First-principles data

We ran r2SCAN on orthorhombic SnHgSeTe [No. 25] and found that its lattice constant a is 4.431 Å, its lattice constant b is 5.770 Å, its lattice constant c is 4.561 Å, its density is 7.489 g/cm³, its mean distance to the nearest neighbour is 2.839 Å and its shortest distance from Sn to its first shell of neighbours is 2.885 Å.

We ran PBEsol on Li3Pt [Fm-3m] and found that its density of states within about 0.2 eV of the Fermi level is 0.309 states/eV per atom and its mean Fermi velocity is 6.431 10⁵ m/s.

When monoclinic LaLuO<sub>3</sub> (lanthanum lutetium oxide) [No. 12] is calculated with PBE, the lattice constant a is 13.51 Å, the lattice constant b is 3.709 Å, the lattice constant c is 6.602 Å, the density is 8.241 g/cm³, the mean distance to the nearest neighbour is 2.236 Å and the β of the conventional cell is 118.2 °.

In experiments on AlN (P63mc), the volume is 10.43 Å³/atom (diffraction). We ran PET-OMAD-S (machine-learned potential) on rock-salt aluminum nitride and found that its volume is 8.3 Å³ per atom.

We ran r2SCAN on orthorhombic ordered In<sub>0.75</sub>Ga<sub>0.25</sub>Te<sub>0.5</sub>Se<sub>0.5</sub> [No. 22] (uniaxial [001] strain of +2%) and found that its longest distance from In to its first shell of neighbours is 3.586 Å and its mean transverse strain is -0.384 %.

We ran PBE+D3(BJ) on W4SeS7 [R3m] and found that its volume is 17.7 Å³ per atom.

We ran PET-MAD-S 1.6 (machine-learned potential) on tetragonal Cs<sub>2</sub>SiCl<sub>2</sub>F<sub>4</sub> [No. 139] ((110) biaxial strain, ε = +1%) and found that its volume is 23.0 Å³ per atom.

When MgF2 (P42/mnm) is measured, the band gap is 12.0 eV. When MgF2 [Pa-3] is calculated with HSEsol, the computed smallest direct gap is 9.178 eV.

When CSi2N4 [P21/m] (-1% uniaxial strain along [010]) is calculated with PBEsol (remark: without LO-TO splitting), the highest zone-center phonon frequency is 1198 cm⁻¹.

We ran PET-OMat-S (machine-learned potential) on monoclinic In<sub>2</sub>GaN<sub>3</sub> [No. 6] (uniaxial [010] strain of +1.2%) and found that its energy relative to the unstrained cell is 1.164 meV/atom and its uniaxial stress, positive in tension is 2.111 GPa.

We ran LAK on trigonal Ti<sub>6</sub>C<sub>5</sub>N [No. 164] (at the lattice parameters of Zr<sub>6</sub>C<sub>5</sub>N) and found that its density of states within about 0.4 eV of the Fermi level is 0.216 states/eV per atom.

We ran PBE on orthorhombic GeSi<sub>2</sub> [No. 44] and found that its volume is 21.4 Å³ per atom.

When cubic InScO<sub>3</sub> [No. 221] is calculated with SevenNet-l3i5 (machine-learned potential), the longitudinal speed of sound in a polycrystal is 5.611 km/s, the transverse speed of sound in a polycrystal is 2.443 km/s and the elastic Debye temperature is 345.3 K.

When monoclinic Mg<sub>6</sub>O<sub>5</sub>S [No. 10] is calculated with PBE+D3(BJ), the computed band gap is 2.07 eV.

When monoclinic PbSi<sub>2</sub>Ge<sub>3</sub> [No. 8] ((100) biaxial strain, ε = +2.25%) is calculated with PBEsol, the volume is 24.8 Å³ per atom.

When CuH2OCl [Cmcm] is calculated with PBEsol, the volume is 11.5 Å³ per atom.

We ran HSE06@PBE on orthorhombic SnWO<sub>5</sub> [No. 31] and found that its computed band gap is 2.66 eV.

We ran mBJ on cubic AuCo<sub>4</sub>InS<sub>8</sub> [No. 216] (at 4 gigapascals) and found that its computed smallest direct gap is 1.525 eV.

When hexagonal ScCd<sub>2</sub>InO<sub>5</sub> [No. 194] is calculated with r2SCAN, the volume is 14.5 Å³ per atom.

We ran PET-OMAD-S (machine-learned potential) on rhombohedral ordered Ga<sub>3.5</sub>Al<sub>0.5</sub>NAs<sub>3</sub> [No. 146] and found that its lowest optical phonon at the zone centre (negative if imaginary) is 76.03 cm⁻¹.

When a sheet of Sn<sub>2</sub>NBr is calculated with r2SCAN, the mean electron effective mass is 0.29 electron masses.

When hexagonal MgFBr [No. 194] (ε = +2.4% along [1-100], all other strain components zero) is calculated with r2SCAN, the mean distance to the nearest neighbour is 2.138 Å, the shortest distance from Mg to its first shell of neighbours is 1.862 Å and the longest distance from Mg to its first shell of neighbours is 1.862 Å.

We ran rSCAN on HfWN2 [P-6m2] and found that its density of states within about 0.2 eV of the Fermi level is 0.224 states/eV per atom and its mean Fermi velocity is 2.727 10⁵ m/s.

In the lab, NaBiO2 (C2/c) shows a volume of 15.60 Å³/atom (diffraction). We ran LDA on tetragonal NaBiO<sub>2</sub> [No. 99] (remark: doubtful: it relaxed to a cell whose proportions differ from the given one's by over 8%) and found that its volume is 14.8 Å³ per atom.